Computed values

## Mg2Pd3 in C2/m
r2SCAN meta-GGA results
ε_2^inter(3 eV): 8.6
ε_2^inter(5 eV): 4.6

## cubic InPt6Sc12 in Im-3
r2SCAN meta-GGA results
N(E_F) including spin-orbit coupling: 0.67 per eV per atom

## hexagonal ScHBrCl in P63mc
r2SCAN+rVV10 results
n(Sc 3d) per atom summed over filled states: 1.7
n(H 1s) per atom summed over filled states: 1.2
centroid of the occupied H 1s PDOS (E_VBM = 0): -3.06 eV
n(Br 4p) per atom summed over filled states: 5.3
centroid of the occupied Br 4p PDOS (E_VBM = 0): -2.36 eV
n(Cl 3p) per atom summed over filled states: 5.4

## tetragonal Al2S3
r2SCAN meta-GGA results
splitting of the top two valence bands: 0.00 eV

## tetragonal Pt3TaLa2Si4 in P-4m2
r2SCAN meta-GGA results
G-modulus: 61.6 GPa
Young's modulus: 162 GPa
ν: 0.32
density: 10.2 g/cm³
bulk modulus: 148 GPa
universal anisotropic index: 0.14

## Yb2ZnSe4 in Fd-3m
HSE06 hybrid DFT results
highest Yb on-site moment magnitude within atom-centered spheres: 0.97 μ_B

## monoclinic Ba3B2Se6 in C2/m
r2SCAN+rVV10 results
second-order elastic constant C11: 34.6 GPa
second-order elastic constant C12: 21.0 GPa
second-order elastic constant C13: 18.3 GPa
second-order elastic constant C22: 68.4 GPa
second-order elastic constant C23: 18.1 GPa
second-order elastic constant C33: 62.7 GPa

## IrSF in P3m1
r2SCAN+rVV10 results
splitting of the top two valence bands: 2.04 eV

## tetragonal PtNiLa2C in P4/mmm
r2SCAN meta-GGA results
C_abs/V of a small sphere in water (400–700 nm): 19 μm²/μm³
C_abs/V of a small sphere in water (700–1350 nm): 7.2 μm²/μm³

## rhombohedral Sb2Te2Se in R3m
HSE06 hybrid DFT results
calculated direct band gap: 0.68 eV
calculated band gap in the presence of spin-orbit coupling: 0.27 eV
calculated minimum direct band gap with spin-orbit coupling: 0.27 eV
expt.: Sb2Te2Se (R-3m): band gap 0.34 eV (296 K, optical transmission); Sb2Te2Se (alloy, R-3m): band gap 0.38 eV (4.2 K, infrared transmission)

## hexagonal MnNa6Te4 in P63mc
r2SCAN+rVV10 results
VB1–VB2 splitting in the spin channel of the VBM: 0.05 eV

## monoclinic Bi2La4N2S in C2/m
r2SCAN+rVV10 results
N_5d(E_F) of La in states/(eV·La atom): 0.14
N_4f(E_F) of La in states/(eV·La atom): 0.029
N_6s(E_F) of Bi in states/(eV·Bi atom): 0.012
N_6p(E_F) of Bi in states/(eV·Bi atom): 0.53
N_2p(E_F) of N in states/(eV·N atom): 0.033
N_3p(E_F) of S in states/(eV·S atom): 0.007

## MnCo in R-3m
r2SCAN meta-GGA results
mean Bader charge on manganese atoms: 0.18 e
mean Bader charge on cobalt atoms: -0.18 e

## monoclinic Mg2Sb in C2/m
r2SCAN meta-GGA results
real relative permittivity (n² − k²) at 633 nm: 3.5
optical dielectric constant (imaginary part, 633 nm): 14

## orthorhombic AlBaH5 in Pna21
r2SCAN meta-GGA results
abs(C_Q) for Al: 5.76 MHz
highest pure quadrupole resonance frequency of aluminum: 1.71 MHz

## monoclinic NaSb2F7·H2O in P21/c
r2SCAN meta-GGA results
n(Sb 5s) per atom summed over filled states: 1.6
centroid of the occupied Sb 5s PDOS (E_VBM = 0): -5.08 eV
n(Sb 5p) per atom summed over filled states: 1.2
centroid of the occupied Sb 5p PDOS (E_VBM = 0): -3.62 eV
n(O 2p) per atom summed over filled states: 5.0
centroid of the occupied O 2p PDOS (E_VBM = 0): -3.91 eV

## triclinic Mo2Ca5N7 in P-1
r2SCAN+SOC results
spin splitting ΔE_VB: 0.00 meV
spin-splitting parameter α of the valence band: 0.00 eV Å
conduction-electron spin splitting: 0.00 meV
conduction band spin splitting parameter α_c: 0.00 eV Å

## monoclinic Co2Ge3O8 in C2/m
HSE06 hybrid DFT results
calculated direct band gap: 3.76 eV

## AuScO3 in Cmmm
r2SCAN meta-GGA results
second-order elastic constant C44: 37.1 GPa
second-order elastic constant C55: 23.7 GPa
second-order elastic constant C66: 117 GPa

## tetragonal ZnMn2V in P4/mmm
r2SCAN meta-GGA results
second-order elastic constant C11: 166 GPa
second-order elastic constant C12: 82.5 GPa
second-order elastic constant C13: 52.5 GPa
second-order elastic constant C33: 207 GPa
second-order elastic constant C44: 95.5 GPa
second-order elastic constant C66: 113 GPa

## triclinic C17H13F4NO in P-1
HSE06 hybrid DFT results
calculated direct band gap: 3.60 eV
calculated band gap in the presence of spin-orbit coupling: 3.60 eV

## cubic Os6La4O19 in I23
HSE06 hybrid DFT results
calculated direct band gap: 0.53 eV

## La2Pt4Zn3Ge in P-4m2
r2SCAN meta-GGA results
N(E_F) including spin-orbit coupling: 0.51 per eV per atom

## CsV(SO4)2 in P-3
r2SCAN+U shifted to the HSE06 gap results
ordinary-ray index of refraction at a wavelength of 589 nm: 1.67
RI at 589 nm (along c): 1.66